| compound | space group | case | method | remark | result | measured |
|---|---|---|---|---|---|---|
| Zn₃Sb₂ (trizinc diantimonide) | P1̄, #2 | (1 0 0) surface plane, 4.2 Å slab | DFT-PBEsol | - | ionization potential 4.34 eV | - |
| CoCu₃ | C2/m, #12 | (0 1 0) surface plane, 7.4 Å slab | WC | - | work function 4.17 eV | - |
| Al₆Cu₃Sr₂ | P6̄2m, #189 | (101̄0) surface plane, 13.4 Å slab | r2SCAN+D3(BJ)-ATM | - | surface energy 1.06 J/m² | - |
| AgP2VS6 | - | sheet | DFT-HSE06 | not the ground state | formation energy -0.58 eV per atom | - |
| FeIr₃Rh₁₂ | P4/mmm, #123 | - | BEEF-vdW | - | net spin moment of the cell 3.65 μB; largest spin moment on one atom 2.977 μB | - |
| Ti2Pd2AlSb | I-42d | - | MACE-MPA-0 (machine-learned potential) | - | shear modulus (Hill average) 36.51 GPa; Young's modulus (Hill average) 98.10 GPa; elastic constant C11 142.3 GPa; elastic constant C12 87.81 GPa; elastic constant C13 83.67 GPa; elastic constant C33 145.9 GPa | - |
| CoMnRhSi | F4̄3m, #216 | (1 1 0) surface plane, 4.1 Å slab | DFT-PBEsol | - | mean distance to the nearest neighbour 2.390 Å; distance between the film's outermost nuclei 2.449 Å; shortest distance between two atoms 2.344 Å | - |
| PbSe₄Zn₃ | Pm3̄m, #221 | - | optB88-vdW | doubtful: it includes the strain energy of another functional's geometry | formation energy -0.37 eV per atom | - |
| Ga₂SSi | I4̄2d, #122 | Ge replacing Ga (Ge_Ga), substitution level 1/20 | DFT-PBEsol | - | substitution energy 1.25 eV | - |
| Al₄CO₄ (aluminium tetraoxycarbide) | Cmc2₁, #36 | Pb replacing Al (Pb_Al) (site 3 of 3), with 12.5% lead | DFT-PBEsol | - | net spin moment of the cell 1 μB; largest spin moment on one atom 0.329 μB | - |
| AlCa₆Ga | I4/mmm, #139 | (1 0 0) surface plane, 10.5 Å slab | DFT-PBEsol | - | work function 2.91 eV | - |
| Al₂BaGe₂La | P3̄m1, #164 | (112̄0) surface plane, 8.6 Å slab | MS-PBEl | - | density of states within about 0.2 eV of the Fermi level 0.441 states/eV per atom | - |
| CoRh₈ | I4/mmm, #139 | (1 0 0) surface plane, 8.0 Å slab | DFT-r2SCAN | not the ground state | surface energy 2.51 J/m² | - |
| vacancy-ordered double perovskite cesium hexabromotellurate(IV) | - | - | DFT-HSE06 | - | lattice constant a 11.18 Å | a = 10.888 Å |
| Al₂S₃ (dialuminum trisulfide) | R3̄, #148 | Ge replacing Al (Ge_Al) (site 2 of 3), substitution level 1/16 | DFT (LDA) | doubtful | net spin moment of the cell 0.216 μB; largest spin moment on one atom 0.035 μB | - |
| GeSiTi₂V₂ | P4mm, #99 | Ta replacing vanadium (Ta_V), substitution level 1/8 | DFT-r2SCAN | - | substitution energy 0.46 eV | - |
| MoN₇Ti₄Zr₂ | P1̄, #2 | neutral vacant Ti site (Va_Ti) (site 2 of 2), simulation box of 42 atoms | HSEsol | - | density of states within about 0.4 eV of the Fermi level 0.297 states/eV per atom | - |
| Os2AlInO8 | P-1 | - | WC | - | calculated band gap 0.00 eV | - |
| Ti5Te8 | C2/m | neutral Ti vacancy (7-fold site), 26-atom cell | DFT-r2SCAN | - | mean outward shift of the defect site's first shell of neighbours -0.057 Å; largest shift of a host atom 0.138 Å | - |
| C2N2H5Cl | Cmc21 | sheet, 2 layers | HISS | - | calculated smallest direct gap 6.484 eV | - |
| NaIrS2 | P-3m1 | neutral Ir vacancy, 36-atom cell | r2SCAN+D3(BJ)+SOC | - | calculated widest gap near the Fermi level 1.194 eV; calculated gap between filled and empty levels 0.000 eV | - |
| ZrTaSeTe3 | P3m1 | neutral Te-on-Se antisite, 24-atom cell | rMS-RPBEl | - | density of states within about 0.4 eV of the Fermi level 0.436 states/eV per atom | - |
| IrTi | - | (010)-cut slab, ~8 Å thick ({110} of the parent tetragonal lattice) | DFT-r2SCAN | - | work function 4.39 eV | - |
| Al₃AsInSb₃ | Amm2, #38 | Ge replacing Al (Ge_Al) (next to 1 As and 3 Sb), substitution level 1/12 | rev-vdW-DF2 | doubtful: it includes the strain energy of another functional's geometry | substitution energy 1.21 eV | - |
| RuO₂ (ruthenia) | Pa3̄, #205 | Bi replacing Ru (Bi_Ru), substitution level 1/8 | DFT-r2SCAN | - | lattice constant a 4.934 Å; mean distance from the doped site to its 6 nearest neighbours 2.238 Å; change in volume per atom 5.992 % | - |
| Mg2Sc2Zr | I4/mmm | - | OFR2 | doubtful: it includes the strain energy of another functional's geometry | formation energy -0.06 eV per atom | - |
| PdPtSTe₃ | P3m1, #156 | free-standing 2D crystal, 2 layers thick | r2SCAN+rVV10 | doubtful: the average over energy may be far from the value at the Fermi level itself, and can even change the other way | density of states within about 0.2 eV of the Fermi level 0.433 states/eV per atom | - |
| CoIr₃Ru | C2/m, #12 | (1 0 0) surface plane, 9.7 Å slab | DFT (LDA) | - | net magnetic moment 0.30 μB per atom | - |
| Ge₅Sn | Pmm2, #25 | neutral vacant Ge site (Va_Ge) (site 7 of 7), simulation box of 24 atoms | DFT-PBEsol | - | density of states within about 0.4 eV of the Fermi level 0.299 states/eV per atom | - |
| H₆LiMnRb₂ | P3̄m1, #164 | - | DFT-r2SCAN | - | shear modulus (Hill average) 11.25 GPa; Young's modulus (Hill average) 27.97 GPa; elastic constant C11 38.42 GPa; elastic constant C12 13.06 GPa; elastic constant C13 -1.05 GPa; elastic constant C33 65.34 GPa | - |
| In₇Pd₃ | Im3̄m, #229 | Ta replacing In (Ta_In) (7-fold site), substitution level 1/28 | SOGGA | - | density of states within about 0.4 eV of the Fermi level 0.304 states/eV per atom | - |
| Ta2AgPd3Cu2 | I4/mmm | - | DFT-r2SCAN | - | formation energy -0.13 eV per atom | - |